[GW (G0W0@PBEsol)] BaTi2O5 (barium dititanate) (C2): calculated smallest direct gap = 4.672 eV
[M05] Mg2GaPN4 (Pmn2_1), +1.6% biaxial strain in (001), no Poisson relaxation: calculated smallest direct gap = 4.978 eV
[HSE06] YGaAl3N5 (Imm2), lattice parameters set to InGaAl3N5 values: calculated smallest direct gap = 3.288 eV
[r2SCAN] CsKPdH2 (I4mm), lattice parameters set to RbKPdH2 values: calculated smallest direct gap = 1.549 eV
[rVV10] W4SeTe7 (Cm), under uniaxial strain of +0.8% in the [001] direction: calculated smallest direct gap = 0.801 eV
[HSE06] Cu2ZnSiS4 (Pc): calculated smallest direct gap = 3.051 eV [expt.: Cu2ZnSiS4 (wurtz-stannite, Pmn21): smallest direct gap = 3.32 eV (300 K)]
[HSE06] LuScCu2O2Te2 (P4mm), on the lattice of LuScCu2O2Se2: calculated smallest direct gap = 2.627 eV
[optB86b-vdW+U] Pb2Hg3Te5 (I-4m2), on the lattice of Cd2Hg3Te5: calculated smallest direct gap = 0.614 eV
[LDA] LiPbNO (R3m) (remark: doubtful: the gap is so narrow that the bands may be crossed or inverted): calculated smallest direct gap = 0.112 eV
[HSE06] K2YBiS4 (P2/m), +2.25% uniaxial deformation along [100], cell otherwise fixed: calculated smallest direct gap = 2.981 eV, energy relative to the unstrained cell = 3.766 meV/atom, uniaxial stress, positive in tension = 1.987 GPa
[r²SCAN+D3(BJ)] InSe (indium monoselenide) (C2/m), -4.5% uniaxial deformation along [001], cell otherwise fixed (remark: doubtful: it relaxed to a cell whose proportions differ from the given one's by over 8%): calculated smallest direct gap = 1.506 eV [expt.: unstrained InSe (hexagonal layered): smallest direct gap = 1.4 eV]
[HSE06] B3 magnesium telluride, (001)-plane biaxial strain: +0.8%: calculated smallest direct gap = 3.201 eV [expt.: unstrained MgTe (F-43m): band gap = 3.67 eV (2 K)]
[GW (G0W0@r²SCAN)] CdSnS2 (C2/m), -1.2% biaxial strain in the (001) plane: calculated smallest direct gap = 1.173 eV
[HSE06] AuBiOTe (Cmme): calculated smallest direct gap = 0.622 eV
[r2SCAN] NaLiZnSnSe4 (Pc), lattice parameters set to NaLiZnGeSe4 values: calculated smallest direct gap = 2.025 eV
[r2SCAN] Cu2CdSnSe3Te (Cm), -1.5% biaxial strain in (010), no Poisson relaxation (remark: doubtful: the gap is so narrow that the bands may be crossed or inverted): calculated smallest direct gap = 0.049 eV
[GW (G0W0@HSE06)] ZrSiO4 (P63mc): calculated smallest direct gap = 7.436 eV
[PBEsol] Sc2InN3 (Immm), (010)-plane biaxial strain: +1.6%: calculated smallest direct gap = 1.435 eV
[HSE06] Ag2HSeI (P2_1/m): calculated smallest direct gap = 1.593 eV
[DSH] NaLuPoTe (R-3m): calculated smallest direct gap = 3.076 eV
[r²SCAN+rVV10] HgSe (mercuric selenide) (Pnma), (100)-plane biaxial strain: -0.75%: calculated smallest direct gap = 0.365 eV [expt.: unstrained HgSe (F-43m): band gap = 0.0 eV (zero-gap material)]
[r2SCAN] rock-salt indium(III) nitride (Fm-3m), +1% uniaxial deformation along [111], cell otherwise fixed: calculated smallest direct gap = 1.135 eV [expt.: unstrained InN (P63mc): band gap = 0.7 eV (approximate)]
[r2SCAN] NaLiIn2Te4 (I-4), [001], [100] shear strain component = +1.5%: calculated smallest direct gap = 1.814 eV
[PBEsol] BaZnO2 (barium zincate) (R-3m), P = 3 GPa: calculated smallest direct gap = 3.233 eV
[evGW0@PBEsol] BaVAsO6 (P312): calculated smallest direct gap = 3.805 eV
[DD-RSH-CAM] ScZn2SbO6 (R3), +1.2% uniaxial strain along [0001]: calculated smallest direct gap = 5.902 eV
[DD-RSH-CAM] YSH (P6_3/mmc), lattice parameters set to YSeH values: calculated smallest direct gap = 3.265 eV
[r2SCAN] InAl3As4 (Pmm2), lattice parameters set to InAl3P4 values: calculated smallest direct gap = 1.559 eV
[PBEsol] monoclinic Ga2S3 (Cc) (remark: doubtful: two programs disagree under PBEsol): calculated smallest direct gap = 1.800 eV [expt.: band gap = 2.8 eV]
[HSE06] Au2O3 (auric oxide) (Fdd2): calculated smallest direct gap = 2.770 eV
[SCAN+rVV10] RbIn2TlSe4 (P-6m2): calculated smallest direct gap = 1.404 eV
[HSE06] CdAlSbSe (R3m), (0001)-plane biaxial strain: -1%: calculated smallest direct gap = 1.212 eV, energy relative to the unstrained cell = 1.925 meV/atom, mean in-plane stress, positive in tension = -1.074 GPa